DFT results

formula & space group & system & functional & remark & result & observed \\
\hline
hexagonal Sc$_4$CoC$_2$O & P6$_3$/mmc & - & PBEsol & the magnetic order is undecided & maximum local magnetic moment 0.81 μB; J$_s$ 0.00 T; spin polarization ratio at the Fermi energy (absolute value) 0.0 %; energy of the lowest non-ferromagnetic order relative to the ferromagnetic state -1 meV per magnetic atom & - \\
langasite-type La$_3$Zn$_3$SbSi$_2$O$_{14}$ & - & - & HSE06 & - & E$_{form}$ -2.6 eV per atom & - \\
cubic LiHgReO$_4$ & F$\bar{4}$3m & - & r2SCAN & - & magnetic moment per atom 0.0 μB per atom & - \\
rhombohedral VCl$_3$ & R$\bar{3}$ & - & r2SCAN+rVV10 & - & calculated density 2.92 g/cm3; E$_{hull}$ (compound itself excluded from the hull) -53 meV/atom; cohesive energy 3.91 eV per atom & density = 2.82 g/cm³ (293 K, pyknometry), cohesive energy = 3.76 eV per atom (heats of formation) \\
Ra2MnO4 & Fmm2 & - & HSE06 & - & maximum local magnetic moment 2.54 μB; J$_s$ 0.31 T; energy of the lowest non-ferromagnetic order relative to the ferromagnetic state 3 meV per magnetic atom & - \\
rhombohedral LiYP$_2$Se$_6$ & R3 & gap: HSE06, wavelength: 589, thickness: 500 & r2SCAN+D4 with independent particles and HSE06's gap & - & high-frequency dielectric constant ε$_∞$ in the independent-particle approximation 6.28 & - \\
monoclinic Mg$_2$Ta$_7$H$_{11}$ & Cm & - & r2SCAN & - & magnetic moment per atom 0.0 μB per atom & - \\
orthorhombic Nb$_3$B$_2$H$_3$ & Pmmn & - & r2SCAN & - & calculated density 7.00 g/cm3; E$_{hull}$ (compound itself excluded from the hull) 31 meV/atom; cohesive energy 5.33 eV per atom; D(E$_F$) 0.35 per eV per atom & - \\
rhombohedral TlCd$_2$SbTe$_4$ & R$\bar{3}$m & - & r2SCAN+rVV10 & - & magnetic moment per atom 0.0 μB per atom & - \\
orthorhombic CNSeCl & Pnma & - & r2SCAN+D4 & - & E$_{form}$ 0.3 eV per atom & - \\
kagome-staircase Ni$_3$V$_2$O$_8$ & - & - & r2SCAN+U & the magnetic order is undecided & maximum local magnetic moment 1.68 μB; J$_s$ 0.17 T; energy of the lowest non-ferromagnetic order relative to the ferromagnetic state 0.0 meV per magnetic atom & ordered moment = 2.28 μB (single crystal, for Ni, 0.1 K, single-crystal neutron diffraction) \\
PtPoO4 & P21/c & - & r2SCAN+rVV10 & - & V/N 12 Å3/atom & - \\